Simulation summary

Na₁₁Zr₂₄N₃₆ (Cm) by r2SCAN => atomic volume 13.5 Å^3/atom
GaZr₂CS₂ (P3̄m1) by r2SCAN => atomic volume 17.3 Å^3/atom
Bi₆RhThO₈(NO₃)₈ (Cm) by r²SCAN+rVV10 => atomic volume 12.8 Å^3/atom
LiLu₂AgO₄ (P3̄m1) by r²SCAN+rVV10 => atomic volume 13.4 Å^3/atom
TaPt₉Pb₂ (P3̄m1) by revTPSS => atomic volume 16.4 Å^3/atom
La₂Ni₃ (Cmcm) by r2SCAN => atomic volume 20.6 Å^3/atom [lab value: La2Ni3 (Cmce): volume 19.68 Å³/atom (diffraction)]
magnesium tin nitride (Fd3̄m) by r²SCAN+rVV10 => atomic volume 11.1 Å^3/atom
Ti₂FeNi (Fm3̄m) by r2SCAN => atomic volume 13.3 Å^3/atom
B20 cobalt monosilicide by r2SCAN => atomic volume 10.5 Å^3/atom
Pb2UO5 (C2/c) by HSE06+D3 => atomic volume 16.1 Å^3/atom
Ta₂Os₅GeB₂ (P4/mbm) by PBEsol => atomic volume 12.9 Å^3/atom
KGdAc₂O₄I₂ (P4/mmm) by r²SCAN+rVV10 => atomic volume 24.3 Å^3/atom
NiAs-type magnesium selenide by HSE06 => atomic volume 20.5 Å^3/atom
Cu2VO4 (I41/amd) by r2SCAN => atomic volume 11.2 Å^3/atom
LaO(NO3) (P-62c) by r2SCAN => atomic volume 12.9 Å^3/atom
Zr₁₆N₁₇ (R3̄m) by r2SCAN => atomic volume 12.2 Å^3/atom
Co3ZnN (Pm-3m), no spin by r2SCAN => atomic volume 10.0 Å^3/atom
Ni₂GeSi (Pmn2₁) by r2SCAN => atomic volume 12.6 Å^3/atom
Cs2MgS3 (P-1) by r²SCAN+rVV10 => atomic volume 31.9 Å^3/atom
Hg₄B₆O₁₃ (I4̄3m) by r2SCAN => atomic volume 10.7 Å^3/atom
BeWO₄N₂ (P6₃mc) by r²SCAN+rVV10 => atomic volume 14.9 Å^3/atom
CoCuZnGa (F4̄3m) by r2SCAN => atomic volume 12.4 Å^3/atom
HfSnO₄ (P2/c) by r²SCAN+rVV10 => atomic volume 12.0 Å^3/atom
BaPd₂Sn (Pnma) by r2SCAN => atomic volume 24.3 Å^3/atom